Calculated properties

| crystal | symmetry | system | method | calculated E_g [eV] | measured |
|---|---|---|---|---|---|
| bismuth vanadium tetraoxide | No. 60 | - | TASK | 3.1 | - |
| Ga6AuLa | No. 123 | pressurized to 15 GPa | HSE12s | 0.0 | - |
| Hf3N2 | No. 160 | - | DFT (PBEsol) | 0.0 | - |
| Ni3Ti4 | No. 191 | - | DFT (r2SCAN) | 0.0 | - |
| SrB2PtO6 | R-3 | at 6 GPa | revPBE0 | 4.9 | - |
| Sb2S2Se | No. 166 | - | r²SCANh | 1.1 | Sb2S2Se (alloy, Pnma): band gap = 1.42 eV (film, optical transmission) |
| Mg2Ba2As2O | No. 139 | - | r²SCAN0 | 1.8 | - |
| silver selenogallate | No. 5 | - | r²SCAN0 | 1.9 | AgGaSe2 (I-42d): band gap = 1.79 eV |
| RhTiAs | No. 216 | [111] axis strained uniaxially by -1% | B1WC | 1.7 | - |
| TaCs3S2Se2 | No. 42 | (001)-plane biaxial strain: +1% | DD-r²SCANH | 4.6 | - |
| GePTe3 | R-3 | +3% biaxial strain in the (0001) plane | rVV10 | 0.0 | - |
| BaAsH | R3m | on the lattice of BaPH | DFT (r2SCAN) | 0.8 | - |
| Nb3Ru2Mo4 | P-3m1 | - | WC | 0.0 | - |
| Ga4Se3S5 | No. 1 | (001)-plane biaxial strain: +1.2% | DD-RSH-CAM | 2.2 | - |
| Mg6Ca3SrBa2 | No. 12 | - | DFT (PBEsol) | 0.0 | - |
| WMoSc4N8 | No. 22 | - | HISS | 2.2 | - |
| Hf2SnS2Se4 | No. 5 | - | hybrid DFT (HSE06) | 0.8 | - |
| B2 TiCo | Pm-3m | +6.75% shear strain between [001] and [110] | DFT (PBEsol) | 0.0 | unstrained TiCo (Pm-3m): band gap = 0 eV (a metal, no gap) |
| Zn7CdSe2Te6 | No. 25 | (010)-plane biaxial strain: +1.6% | GLLB-SC | 1.4 | - |
| Pd2VNb | No. 123 | - | DFT (PBEsol) | 0.0 | - |
| NaClF2 | C2/m | - | hybrid DFT (HSE06) | 4.4 | - |
| Ta4Ti4Se3S | No. 107 | - | HSEsol | 0.0 | - |
| GaAlIn2Se6 | No. 1 | - | hybrid DFT (HSE06) | 2.0 | - |
| Al5PSb4 | No. 160 | - | hybrid DFT (HSE06) | 0.9 | - |
| germanium monophosphide | No. 164 | in the SiP lattice | r²SCAN+rVV10 | 0.0 | unstrained GeP (C2/m): band gap = 0.9 eV |
| strontium dioxide | No. 71 | - | DD-RSH-CAM | 6.6 | - |
| ZrSn2Se4Te2 | P3m1 | - | TM | 0.0 | - |
| ZnLa2BaSe5 | No. 140 | - | HISS | 2.0 | - |
| Hf2N2S | No. 71 | in the Hf2N2Se lattice | hybrid DFT (HSE06) | 3.2 | - |
| In2Ge2S7 | Fd-3m | - | hybrid DFT (HSE06) | 0.0 | - |
| MgTlF3 | Pm-3m | - | mTASK | 6.6 | - |
| AlAuS2 | No. 122 | - | TPSSh | 1.6 | - |